Calculated properties

We ran r²SCAN+rVV10 on YSc2N3 in P-3m1 and found that its volume is 12 Å³ per atom. We ran r²SCAN on Sr3CdS4 (strontium cadmium sulfide) in Pmmm and found that its shear modulus is 31 GPa and its Young's modulus is 79 GPa. We ran HSE on CuZn2AlS4 in I-42m and found that its calculated band gap is 3.1 eV. We ran HSE on CsSrPO4 in P2_1/m and found that its calculated band gap is 6.5 eV. When RbBiO2 (rubidium bismuth oxide) in C2/c is calculated with HSE, the calculated least direct gap is 3.06 eV. We ran r²SCAN on In2Bi intermetallic in P6_3/mmc and found that its magnetic moment is 0.0 μB per atom. When MnPd6Bi in P4/mmm is calculated with r²SCAN (remark: the magnetic order is undecided), the largest atomic moment is 4.24 μB, the magnetisation is 0.44 T, the size of the spin polarisation at Fermi level is 19 % and the lead of parallel spins over the best other order is 1 meV per magnetic atom. When BaSF in Cmce is calculated with r²SCAN, the density is 4.38 g/cm³, the energy above competing phases is 24 meV/atom and the cohesive energy is 4.87 eV/atom. We ran r²SCAN on CaAl2O4 (calcium aluminum oxide) in P2_1/m and found that its formation energy is -3.3 eV per atom. Experimentally, CaAl2O4 (monoclinic, P21/c) has a formation enthalpy of -2323 kJ/mol, or -3.439 eV/atom. We ran diffusion Monte Carlo on cohesion (with LDA's fixed nodes, against r²SCAN) on cubic perovskite SrSiO3 and found that its correction by diffusion Monte Carlo to the cohesive energy is -0.01 eV per atom. We ran r²SCAN on YRh5 intermetallic in P6/mmm and found that its density is 10.04 g/cm³, its energy above competing phases is 79 meV/atom, its cohesive energy is 5.54 eV/atom and its states at Fermi level is 1.16 per eV per atom. We ran r²SCAN on CdInAlS4 (cadmium indium aluminum sulfide) in I-4 and found that its formation energy is -1.0 eV per atom. When Pr2Cu2Ag in Cmmm is calculated with r²SCAN, the density is 7.63 g/cm³, the energy above competing phases is 6 meV/atom and the states at Fermi level is 0.59 per eV per atom. When ZrMo3B2C2 in Amm2 is calculated with r²SCAN, the volume is 11 Å³ per atom. We ran r²SCAN on the (109) surface of Mn4Fe2Ga3 in I4/mmm and found that its work function is 4.5 eV. We ran r²SCAN on Nb4BeC2 (niobium beryllium carbide) in Cmcm and found that its density is 7.32 g/cm³, its energy above competing phases is -3 meV/atom, its cohesive energy is 6.94 eV/atom and its states at Fermi level is 0.35 per eV per atom. When MnAl4 intermetallic in I4/m is calculated with r²SCAN, the formation energy is -0.1 eV per atom. In the lab, MnAl4 (P63/mmc) shows a formation enthalpy of -108.4 kJ/mol. We ran r²SCAN+rVV10 on cubic CsSrCl3 and found that its magnetic moment is 0.0 μB per atom. We ran HSE06, with r²SCAN's spin-orbit correction on Sc3InS6 (scandium indium sulfide) in R3 and found that its calculated band gap in the cell is 2.37 eV. When the (10-13) surface of TbPt3Zn2 intermetallic in P6_3/mmc is calculated with r²SCAN, the work function is 4.0 eV. When Fe3Zn4 intermetallic in I4/mmm is calculated with r²SCAN, the volume is 13 Å³ per atom. We ran r²SCAN on Li4CdO3 (lithium cadmium oxide) in Imm2 and found that its formation energy is -1.7 eV per atom. When hexagonal Y(OH)3 in P6_3/m is calculated with r²SCAN+rVV10, the volume is 8 Å³ per atom. In the lab, it shows a volume of 8.59 Å³/atom (diffraction). When Zn3MnS4 (zinc manganese sulfide) in P3m1 is calculated with r²SCAN, the calculated band gap is 2.5 eV.